{"formula": "SnO2", "sg": "P42/nmc", "xc": "PBEsol", "remark": "doubtful", "directionally averaged hole effective mass (harmonic mean) [m_0]": 2.553}
{"formula": "ZnSiS3", "sg": "No. 9", "case": "[001] axis strained uniaxially by -1.5%", "xc": "PBEsol", "longest S bond length in the first coordination shell [angstrom]": 2.427, "avg. transverse strain εT [%]": 0.506}
{"formula": "manganese aluminum antimonide Mn2AlSb", "sg": "No. 4", "case": "under biaxial strain of +1.6% in the (100) plane", "xc": "PBEsol", "calculated bandgap energy [eV]": 0.0}
{"formula": "Hf2Sn2SeS7", "sg": "P1", "case": "+1% biaxial strain in the (001) plane", "xc": "PBEsol", "longest S bond length in the first coordination shell [angstrom]": 2.861, "relative change in the (001) interplanar spacing [%]": -0.827}
{"formula": "IrPt3Ni4Si8", "sg": "Pm", "xc": "PBE", "density of states within about 0.4 eV of the Fermi energy [states/eV per atom]": 0.286}
{"formula": "Sr2ZrHfO6", "sg": "Cm", "xc": "PBEsol", "effective mass of electrons [m_0]": 0.62}
{"formula": "PbSb2O6", "sg": "P-31m", "case": "+1.6% biaxial strain in the (10-10) plane", "measured": "unstrained PbSb2O6 (P-31m): volume = 14.49 Å³/atom (diffraction)", "xc": "PET-OMat-S (machine-learned potential)", "V/N [Å^3/atom]": 16}
{"formula": "zinc-blende cadmium(II) telluride", "sg": "No. 216", "case": "under 4 GPa", "measured": "CdTe (zincblende, F-43m) at ambient pressure: band gap = 1.43 eV (298 K)", "xc": "LDA", "calculated minimum direct band gap [eV]": 0.990}
{"formula": "HfTaSe2S2", "case": "2D form", "xc": "PW91", "remark": "doubtful", "vacuum work function [eV]": 4.9}
{"formula": "Ni3Pd3Sn2 intermetallic", "sg": "No. 6", "xc": "PET-OMat-S (machine-learned potential)", "bulk modulus B0 [GPa]": 154}
{"formula": "ordered Ge0.25Si0.75", "sg": "No. 115", "case": "under biaxial strain of -4.5% in the (001) plane", "xc": "PBEsol", "strain-induced change in total energy [meV per atom]": 45.33, "mean biaxial stress (tension positive) [GPa]": -7.975}
{"formula": "ZB gallium monoarsenide", "case": "[001] axis strained uniaxially by -3%", "measured": "unstrained GaAs (F-43m): highest zone-centre phonon = 268.2 cm⁻¹ (far-infrared ellipsometry)", "xc": "MACE-MPA-0 (machine-learned potential)", "remark": "without LO-TO splitting", "top zone-centre optical mode [cm⁻¹]": 251}